{"formula": "fcc Ca", "sg": "Fm3̄m, no. 225", "xc": "r2SCAN meta-GGA", "atomic volume [Å^3/atom]": 43.1, "expt.": "volume = 43.63 Å³/atom (299 K, diffraction)"}